- Na3ScF6 (Fm-3m): PET-OMat-S (machine-learned potential) atomic volume 15.0 Å³/atom; vs experiment: Na3ScF6 (P21/c): volume = 13.20 Å³/atom (diffraction)
- LiScSTe (Pmm2), -1% biaxial strain in the (001) plane: DFT (PBE) strain energy 1.710 meV per atom, mean in-plane normal stress in the tension-positive convention -1.231 GPa
- WN (P63/mmc): PET-OMat-S (machine-learned potential) atomic volume 10.2 Å³/atom; vs experiment: WN (P-6m2): volume = 10.23 Å³/atom (diffraction)
- CaYb (Pmmn), -0.75% uniaxial strain along [100]: DFT (PBEsol) (remark: 4f levels left out) computed band gap 0.00 eV
- bcc elemental potassium: r2SCAN meta-GGA C44 2.66 GPa, Poisson's ratio νH in the Hill approximation 0.333; vs experiment: C44 = 1.88 GPa (bcc, single crystal, 295 K, adiabatic), Poisson's ratio = 0.35 (bcc)
- Cu2SnPd (P-6m2): PET-OMat-S (machine-learned potential) formation enthalpy 0.04 eV/atom
- CdNiTe2 (Cm): DFT (PBE) density of electronic states g(E) within roughly 0.4 eV on either side of the Fermi level 0.818 states/eV per atom
- WReSSe3 (P3m1): r²SCAN+rVV10 density of electronic states g(E) within roughly 0.2 eV on either side of the Fermi level 0.395 states/eV per atom, spin polarization near the Fermi level 70.49 %, highest spin magnetic moment among all atomic sites 0.842 Bohr magnetons
- GeSi3 (P2/m), -1% uniaxial strain along [100]: GFN1-xTB (tight binding) strain energy 1.043 meV per atom, uniaxial normal stress (compression negative) -1.477 GPa
- LaLuAl2O6 (Fm-3m): SevenNet-l3i5 (machine-learned potential) atomic volume 10.5 Å³/atom
- GeSi4 (R-3m), -0.75% uniaxial strain along [1-100]: GFN1-xTB (tight binding) computed smallest direct gap 1.144 eV
- GaYSb2 (P3m1): PET-MAD-S 1.6+D3(BJ) (machine-learned potential) formation enthalpy -0.37 eV/atom
- SrBaZr2O6 (Fm-3m): r2SCAN meta-GGA energy difference ΔE with respect to the Amm2 ordered configuration 3.645 meV per atom
- Cu2O (Pn-3m), +1.6% biaxial strain in the (001) plane: DFT (PBEsol) minimum optical phonon frequency ω_min at the Γ point (imaginary modes negative) 58.59 cm-1
- K3Cu3As2 (R-3m), -3% biaxial strain in the (0001) plane: DFT-LDA conduction-band effective mass 0.22 m_0
- Pt2TiSi (Pmc2_1): DFT (PBE) atomic volume 15.5 Å³/atom
- W4Se7Te (Pm): r²SCAN+D3(BJ) computed band gap 1.05 eV
- LiGa3 (Pm-3m), on the lattice of LiAl3: r²SCAN+D3(BJ)-ATM density of electronic states g(E) within roughly 0.2 eV on either side of the Fermi level 0.295 states/eV per atom
- KLiH2Te2 (Pm), +1.6% uniaxial strain along [001], other dimensions held: HSE06@PBE computed smallest direct gap 3.127 eV
- xenotime yttrium(III) phosphate (I4_1/amd): r2SCAN meta-GGA atomic volume 11.9 Å³/atom; vs experiment: volume = 11.94 Å³/atom (diffraction)
- SnSb2O4 (R-3m), at 2 GPa: r²SCAN+D3(BJ) DOS(EF) 0.171 states/eV per atom
- SnSiO4 (P6_3), -1% biaxial strain in the (0001) plane: DFT (PBE) atomic volume 19.5 Å³/atom
- HfCoGa5 (P4/mmm): DFT (PBE) atomic volume 16.2 Å³/atom
- H2NiO2 (C2/m): rVV10 highest Γ-point phonon frequency of the simulation cell 3574 cm-1, highest spin magnetic moment among all atomic sites 1.576 Bohr magnetons; vs experiment: H2NiO2 (beta, brucite type, P-3m1): ordered moment = 2 μB (powder, for Ni, neutron diffraction)
- La2PdCoSi4 (Amm2): MACE-MPA-0 (machine-learned potential) atomic volume 18.9 Å³/atom
- double perovskite dicesium sodium yttrium hexachloride: PET-OMat-S (machine-learned potential) atomic volume 32.4 Å³/atom; vs experiment: volume = 30.97 Å³/atom (diffraction)
- InAl2BP4 (P3m1), +1.5% uniaxial strain along [0001]: GFN1-xTB (tight binding) minimum optical phonon frequency ω_min at the Γ point (imaginary modes negative) 44.28 cm-1
- Ga2S2Se (Imm2), +1.2% biaxial strain in the (100) plane: HSE06@PBE computed smallest direct gap 1.474 eV
- TiSiC2 (P3m1), -1% uniaxial strain along [0001]: DFT (PBE) lattice parameter a 3.208 Å, cell parameter along the c axis 10.55 Å, mass density 3.531 g/cc, average nearest-neighbor distance 1.941 Å, shortest Si nearest-neighbour distance 1.890 Å, distance from silicon to the furthest atom in its first coordination sphere 1.945 Å
- AlBNAs (P-6m2): PBEsol+D3 atomic volume 16.0 Å³/atom
- AlPb2NbO6 (Pmm2): DFT-LDA direction-averaged hole mass mh (harmonic mean) 0.503 m_0
- Ru3Ni (Pmmm), +1% biaxial strain in the (001) plane: DFT (PBEsol) lattice parameter a 2.668 Å, lattice constant b 3.743 Å, cell parameter along the c axis 5.151 Å, mass density 11.68 g/cc, average nearest-neighbor distance 2.538 Å, shortest Ni nearest-neighbour distance 2.576 Å